First-principles data

With PET-OMAD-S (machine-learned potential), we obtain for orthorhombic SiTi in Cmmm, #65 a volume of 14.1 Å³ per atom. With CHGNet 0.3.0 (machine-learned potential), we obtain for rhombohedral Mn₃O₆Te in R-3, #148 (remark: not the ground state) a volume of 12.6 Å³ per atom. Experiment gives it a volume of 12.11 Å³/atom (293 K, diffraction). Calculations on AgPb3 in P63/mmc with MACE-MPA-0 (machine-learned potential) yield an energy of formation of 0.09 eV per atom. Calculations on orthorhombic Ca₂CrNiO₅ in Ima2, #46 with PBE+U yield a net moment of 0.44 μB per atom. Calculations on an atomically thin sheet of I₂Mg (+1.6% in-plane uniaxial strain perpendicular to the shortest lattice vector, other dimensions fixed) with HSE06@PBE yield an electron affinity of 2.40 eV. Calculations on CdGa2O4 in R3m with PBE yield a computed smallest direct gap of 1.550 eV. In experiments on CdGa2O4 (Fd-3m), the band gap is 3.5 eV (powder, diffuse reflectance). With PBE, we obtain for B2 AlFe a volume of 11.9 Å³ per atom. Experiment gives it a volume of 12.32 Å³/atom (diffraction). With optB88-vdW, we obtain for orthorhombic MoN₂Ta in Imm2, #44 a volume of 10.6 Å³ per atom. With PBE+D3(BJ), we obtain for demicheleite-(Cl) (BiSCl) in Pnma (+4.5% uniaxial strain along [001], other dimensions held) an energy relative to the unstrained cell of 3.048 meV/atom and a uniaxial stress, positive in tension of 0.875 GPa. Calculations on hexagonal CaHgIn₁₀ in P6/mmm, #191 with PET-OMAD-S (machine-learned potential) yield a lowest optical phonon at the zone centre (negative if imaginary) of -43.93 cm⁻¹. Calculations on monoclinic O₈Sn₃W in P2, #3 with CHGNet 0.3.0 (machine-learned potential) yield a bulk modulus of 40 GPa. With r²SCAN, we obtain for cubic CCdPr₃ in Pm-3m, #221 a net moment of 1.55 μB per atom.